Calculated properties

formula; space group; system; functional; remark; result; expt.
ordered K₁.₅Na₀.₅Te; P4̄m2, tetragonal; -; r2SCAN meta-GGA; -; heat of formation -1.2 eV per atom; -
TaCu₃SeS₂Te; Cm, monoclinic; -; TM; -; "harmonic mean of the directional hole effective masses 0.553 m_0; excess enthalpy over a mechanical mixture of R3m Cu₃TaS₃Te and R3m Cu₃TaSe₃Te -0.381 meV atom⁻¹"; -
SrCaPt3Zn; R3m; -; AM05; -; atomic volume 19 A^3/atom; -
L10 AuCu; P4/mmm; -1.6% uniaxial strain along [001]; revTPSS; -; atomic volume 14 A^3/atom; unstrained AuCu (P4/mmm): volume 14.39 Å³/atom (diffraction)
Na₃TeF; Pm3̄m, cubic; -; PET-OMAD-S (machine-learned potential); -; atomic volume 20 A^3/atom; -
ordered Ga₀.₄Al₀.₆N; Imm2, orthorhombic; at 15 GPa; HSE06+BSE; -; refractive index at λ = 589 nm from the Bethe–Salpeter equation 2.265; -
AlGaZn₂Sc; Imm2, orthorhombic; -; AM05; doubtful: it includes the strain energy of another functional's geometry; heat of formation -0.3 eV per atom; -
WZnBa₂O₆; Fm3̄m, cubic; +3.6% biaxial strain in the (110) plane, other dimensions held; BLYP; -; "strain energy 27.91 meV atom⁻¹; average in-plane normal stress (+ tensile, − compressive) 7.811 GPa"; -